Calculated properties

crystal; symmetry; case; experimental value; method; remark; result
LaAgSbF; P4/nmm; -; -; r²SCAN; -; "lattice constant a 4.297 Å; lattice constant c 9.275 Å; density 7.516 g/cm³; mean distance to the nearest neighbour 2.741 Å; shortest distance from Ag to its first shell of neighbours 2.858 Å; longest distance from Ag to its first shell of neighbours 3.038 Å"
C3H5NS2; P-1; at 4.5 GPa; C3H5NS2 (P-1) at ambient pressure: volume 11.34 Å³/atom (120 K, diffraction); r²SCAN+D3(BJ); -; volume 9.1 Å³/atom
Cs2GeCl2At2; I4/mmm; -; -; r²SCAN; -; bulk modulus 15 GPa
BaYLiSSe2; Cmcm; -; -; r²SCAN; -; volume 25.4 Å³/atom
Pb2YNbO6; C2/m; +1.6% biaxial strain in the (001) plane; -; TM; -; calculated smallest direct gap 2.175 eV
Co4AgCu; Amm2; -; -; r²SCAN+rVV10; -; "density of states within about 0.2 eV of the Fermi level 0.651 states/eV per atom; spin polarisation near the Fermi level -58.41 %; largest spin moment on one atom 2.023 μB"
C10H6O6; C2/c; at 6 GPa; -; optB88-vdW; -; hole mass (harmonic mean over directions) 1.508 m_e
Ti12CO3N2; Cmm2; at 5 GPa; -; GGA-PBEsol; -; density of states within about 0.4 eV of the Fermi level 0.527 states/eV per atom
SbInPAs; R3m; at 4 GPa; -; SCAN; -; calculated band gap 0.00 eV
Ba2PtNiO6; R-3; on the lattice of Sr2PtNiO6; -; r²SCAN; doubtful; net moment 0.14 μB/atom
WC-type zirconium monotelluride; -; -2.4% uniaxial strain along [11-20]; unstrained ZrTe (P-6m2): volume 23.63 Å³/atom (diffraction); GGA-PBEsol; -; volume 23.1 Å³/atom
Co2NiAl; Fm-3m; +0.8% uniaxial strain along [111]; -; BEEF-vdW; -; net moment 0.67 μB/atom